Computed values

Compound	Space group	Case	Theory	Remark	Highest zone-center phonon frequency [cm-1]	observed
orthorhombic aluminium niobate	Cmmm	biaxially strained by +0.8% in the (010) plane	DFT (PBE)	without LO-TO splitting	783	-
WS2	-	sheet, -2% biaxial strain in its plane	revPBE	without LO-TO splitting	432	-
tetragonal BaTiO3	P4mm	+1% biaxial strain in the (001) plane	rigid-ion Morse (force field)	doubtful; without LO-TO splitting	643	unstrained BaTiO3 (P4mm): highest zone-centre phonon 515 cm⁻¹ (single crystal, Raman)
tantalum(IV) sulfide	-	sheet, under an in-plane biaxial strain of +1.6%	CHGNet 0.3.0 (machine-learned potential)	without LO-TO splitting	341	-
Ba2ZrNbO6	P4/mmm	-	MACE-MPA-0 (machine-learned potential)	without LO-TO splitting	586	-
AgInTe2	I-42d	-	MACE-MPA-0+D3(BJ) (machine-learned potential)	without LO-TO splitting	166	highest zone-centre phonon 168 cm⁻¹ (far-infrared reflectivity)
trigonal ordered In0.5Al0.5YN2	P3m1	-	DFT (PBEsol)	without LO-TO splitting	743	-
AlN	P63/mmc	+1.5% uniaxial strain along [11-20], other dimensions held	PET-MAD-S 1.6 (machine-learned potential)	without LO-TO splitting	780	AlN (F-43m): highest zone-centre phonon 646 cm⁻¹ (film, infrared spectroscopic ellipsometry)